Benchmark for Sr3GeN3 (R-3)

Lattice constant a: expt.: 9.665 Å (single crystal, single-crystal X-ray diffraction) | calculated: r²SCAN 9.676 Å